DFT results

Crystal	Symmetry	Case	Theory	Remark	Result	expt.
monoclinic barium magnesium arsenide Ba<sub>3</sub>Mg<sub>2</sub>As<sub>4</sub>	C2/m	-	PET-OMAD-S+D3(BJ) (machine-learned potential)	-	G<sub>Hill</sub> 27.16 GPa; aggregate Young's modulus Y (VRH) 67.85 GPa; VRH Poisson's ratio 0.249; polycrystalline P-wave velocity 3.987 km s⁻¹; shear sound speed (polycrystalline) 2.305 km s⁻¹; θ<sub>D</sub> from elastic constants 252.6 K	-
orthorhombic Al<sub>5</sub>P<sub>2</sub>As<sub>2</sub>Sb	Imm2	at 6 GPa	PBEsol	-	V/N 21 A^3/atom	-
orthorhombic Ca<sub>4</sub>PdPtAu<sub>2</sub>P<sub>4</sub>	Imm2	-	LDA	doubtful	mean density of states in a window of roughly ±0.4 eV centred on E<sub>F</sub> 0.301 states/eV per atom	-
trigonal intermetallic LiAgCu	P3m1	-	PBEsol	-	V/N 14 A^3/atom	-
Zr2S3Te	P3m1	on the lattice of Sn2S3Te	r²SCAN+rVV10	-	lowest q = 0 optical phonon frequency ν<sub>opt</sub> (minus sign if imaginary) 20.72 1/cm	-
1T-chromium ditelluride	-	-	HSE06	-	computed E<sub>gap</sub> 0.0 eV	-
tetragonal CdMg<sub>4</sub>S<sub>4</sub>Se	I-4m2	-	DD-r²SCANH	-	computed smallest direct gap 4.567 eV	-
tetragonal Rb<sub>2</sub>TiBr<sub>6</sub> (rubidium hexabromotitanate(IV))	I4/m	-	PBEsol	-	V/N 31 A^3/atom	-
trigonal In<sub>2</sub>GeSTe<sub>2</sub>	P3m1	-	HSE06	without LO-TO splitting	highest-frequency Γ mode without LO–TO splitting 211 1/cm	-
BaZnAg3	I4mm	-	r²SCAN+SOC	-	E<sub>f</sub> -0.2 eV atom⁻¹	-
W4Cu	I4/m	-	r²SCAN+SOC	-	V/N 15 A^3/atom	-
SrO	P63/mmc	on the lattice of BaO	LDA	-	lowest q = 0 optical phonon frequency ν<sub>opt</sub> (minus sign if imaginary) -43.80 1/cm	-
MgNiP	P-6m2	-	WC	-	mean density of states in a window of roughly ±0.2 eV centred on E<sub>F</sub> 0.400 states/eV per atom; Fermi-surface average of v<sub>F</sub> 7.052 10⁵ m/s	-
tetragonal silver indium gallium telluride Ag<sub>2</sub>InGaTe<sub>4</sub>	I-42m	-	HSE06	-	computed smallest direct gap 0.621 eV; direction-averaged hole mass m<sub>h</sub> (harmonic mean) 0.173 m_0	AgGa0.5In0.5Te2 (alloy, I-42d): band gap = 1.14 eV (film, optical absorption)
Zn5Se3STe	Cm	+1% biaxial strain in the (001) plane	r2SCAN	-	computed E<sub>gap</sub> 1.5 eV	-
monoclinic barium calcium strontium fluoride Ba<sub>2</sub>CaSr<sub>3</sub>F<sub>6</sub>	C2/m	-	rev-vdW-DF2	-	mean density of states in a window of roughly ±0.4 eV centred on E<sub>F</sub> 0.452 states/eV per atom	-
monoclinic Gd<sub>2</sub>Si<sub>2</sub>O<sub>7</sub> (gadolinium pyrosilicate)	C2/m	-	PBEsol	-	E<sub>f</sub> -3.3 eV atom⁻¹	-
tetragonal strontium nickel ruthenium germanide SrNiRuGe<sub>2</sub>	I-4m2	+3% biaxial strain in the (001) plane	r2SCAN	-	V/N 19 A^3/atom	-
MgNb2Ti	P4/mmm	on the lattice of MgZr2Ti	HSE06	-	mean density of states in a window of roughly ±0.2 eV centred on E<sub>F</sub> 1.108 states/eV per atom; Fermi-surface average of v<sub>F</sub> 2.405 10⁵ m/s	-
cubic intermetallic Ti<sub>6</sub>PdPt	Pm-3	-	PBEsol	without LO-TO splitting	highest-frequency Γ mode without LO–TO splitting 300 1/cm	-
tetragonal Sr<sub>2</sub>Fe<sub>2</sub>OS<sub>2</sub>Cl<sub>2</sub>	I4/mmm	-1% uniaxial strain along [001]	PBEsol	-	lowest q = 0 optical phonon frequency ν<sub>opt</sub> (minus sign if imaginary) -48.70 1/cm	-
tetragonal Si<sub>2</sub>CGe	P-4m2	at 5 GPa	r2SCAN	-	(ρλ)_c 69.28 10⁻¹⁶ Ω m²	-
cubic intermetallic LiScAuIn	F-43m	-	PBEsol on HSE06 bands+SOC	-	direction-averaged μ<sub>e</sub> at 300 K 136.2 cm² V⁻¹ s⁻¹; μ<sub>h</sub> (300 K, directional average) 253.9 cm² V⁻¹ s⁻¹	-
BiCuOS	P4/nmm	-	HSE06	-	E<sub>f</sub> -0.7 eV atom⁻¹	-